Simulation summary

revPBE predicts that B2 CuPd in Pm-3m (remark: doubtful) has a N(E) within ~0.2 eV of E_F of 0.681 states/eV per atom.
rigid-ion Morse (force field) gives Li4TiO4 in Cmcm (+1% uniaxial strain along [001], other dimensions held) a strain energy of 0.589 meV/atom and a σ (uniaxial, tension positive) of 1.859 GPa.
DFT-PBEsol gives AgAl in P-6m2, #187 (+1% biaxial strain in the (0001) plane) a calculated band gap of 0.0 eV.
PET-OMAD-S (machine-learned potential) gives Cu₃In in P-3m1, #164 (at 4 GPa) an atomic volume of 14 Å3/atom.
HSEsol gives ScAlO₃ in R32, #155 a calculated band gap of 6.2 eV.
MACE-MPA-0 (machine-learned potential) predicts that CrW₃N₄ in R-3m, #166 (remark: doubtful: it relaxed to a cell whose proportions differ from the given one's by over 8%) has an atomic volume of 10 Å3/atom.
DFT-PBEsol predicts that L10 PdPt has a ρ of 17.00 g/cm³, an average nearest-neighbour interatomic distance of 2.750 Å, a lattice parameter a of 2.754 Å, a c of 3.882 Å and an average nearest-neighbor distance at the 12-coordinate Pd site of 2.751 Å.
MACE-MPA-0 (machine-learned potential) gives Ta4PI in P4mm (remark: doubtful: it includes the strain energy of another functional's geometry) a heat of formation of -0.2 eV/atom.
MACE-MPA-0 (machine-learned potential) predicts that Hf₂VN₃ in P-3m1, #164 (-1.2% biaxial strain in the (11-20) plane) has a strain energy of 4.502 meV/atom and an avg. in-plane stress (+ = tension) of -5.728 GPa.
DFT-r2SCAN predicts that ordered Hf₀.₂₅Ti₀.₇₅N in R-3m, #166 (+2% uniaxial strain along [0001], other dimensions held) has a N(E) within ~0.2 eV of E_F of 0.380 states/eV per atom, a strain energy of 5.925 meV/atom and a σ (uniaxial, tension positive) of 9.771 GPa.
DFT-PBEsol predicts that a free-standing 2D crystal of Sn₃ZnO₄ (+4.5% biaxial strain in its plane) (remark: doubtful) has a strain energy of 32.05 meV/atom.
In experiments on Ga0.5In0.5Sb (alloy, F-43m), the band gap is 0.34 eV. DFT-HSE06 gives InGaSb2 in C222 a calculated band gap of 0.0 eV.
DFT (LDA) predicts that VSe₄ in C2/c, #15 has a calculated band gap of 0.0 eV.
As measured, GaSb (F-43m) has a formation enthalpy of -41.9 kJ/mol. DFT-r2SCAN predicts that GaSb in Pm-3m, #221 has a heat of formation of 0.3 eV/atom.
MACE-MPA-0 (machine-learned potential) predicts that HgZnSTe in P3m1 has a heat of formation of -0.4 eV/atom.
DFT (LDA) gives ZrSeTe in P-6m2, #187 an atomic volume of 26 Å3/atom.
DFT-r2SCAN predicts that PbCdSe2 in P3m1 (at 2 GPa) has an atomic volume of 32 Å3/atom.
Experiment gives YF3 (Pnma) a = 6.354, b = 6.854, c = 4.395 Å (diffraction, on the paper's own axes). Experiment gives unstrained YF3 (Pnma) a density of 5.069 g/cm³. DFT-PBE gives YF₃ in Pnma, #62 (+4.5% biaxial strain in the (001) plane) a lattice parameter a of 6.472 Å, a cell parameter along the b axis of 7.233 Å, a c of 4.357 Å, a ρ of 4.752 g/cm³, an average nearest-neighbour interatomic distance of 2.300 Å and a d_min(Y–first shell) of 2.280 Å.
Measurements on CuInSe2 (I-42d) at ambient pressure find a volume of 24.30 Å³/atom (293 K, diffraction). PET-MAD-S 1.6 (machine-learned potential) gives CuAu-type CuInSe₂ (at 1 GPa) an atomic volume of 24 Å3/atom.
DFT-PBEsol predicts that NbV in Cmmm, #65 (-2.4% biaxial strain in the (010) plane) has a N(E) within ~0.2 eV of E_F of 1.399 states/eV per atom, a mean Fermi speed of 4.450 10⁵ m/s and an avg. in-plane stress (+ = tension) of -5.904 GPa.
r2SCAN+D3(BJ)-ATM predicts that MoSeTe in R3m, #160 has a heat of formation of -0.5 eV/atom.
PET-MAD-S 1.6 (machine-learned potential) predicts that Ag₅FI₄ in I4/mmm, #139 has a softest optical mode frequency at q = 0 (negative if unstable) of -37.66 cm-1.
DFT-HSE06 gives LiCo₃O₆ in C2/m, #12 a largest single-site spin moment (m_max) of 1.018 Bohr magnetons.
DFT-PBE predicts that ordered Ga₀.₅Al₀.₅P in R3m, #160 has a ρ of 3.157 g/cm³, an average nearest-neighbour interatomic distance of 2.382 Å, a lattice parameter a of 3.894 Å, a c of 19.07 Å and an average nearest-neighbor distance at the 4-coordinate P site of 2.384 Å.
GW (G0W0@PBEsol) predicts that ordered AlP₀.₅Sb₀.₅ in R3m, #160 (at 2 GPa) has a calculated direct band gap of 1.214 eV.
revTPSS gives LaOs₂Si₂ in I4/mmm, #139 an atomic volume of 17 Å3/atom.
DFT-r2SCAN gives ZrTa4C5 in C2/m (+2.4% biaxial strain in the (001) plane) a longest Zr bond length in the first coordination shell of 2.349 Å and a relative change in the (001) interplanar spacing of -1.174 %.
DFT-PBE gives BAlAsSb in Pmm2, #25 a calculated band gap of 0.0 eV.
DFT-PBE gives wurtzite AlN in P63mc (-4.5% uniaxial strain along [11-20]) a mean ε_trans of 1.023 %.
DFT (LDA) predicts that Li₂Mg₃As₂Te in P4/mmm, #123 (on the lattice of Li2Mg3As2Se) has a calculated band gap of 0.0 eV.
DFT-PBEsol gives SiO₂ in I4₁/amd, #141 an E − E(P41212) of 126.5 meV/atom.
DFT-PBEsol gives Ti2Ta2Ru5Al in Amm2 (+2% uniaxial strain along [001]) a strain energy of 4.953 meV/atom and a σ (uniaxial, tension positive) of 5.588 GPa.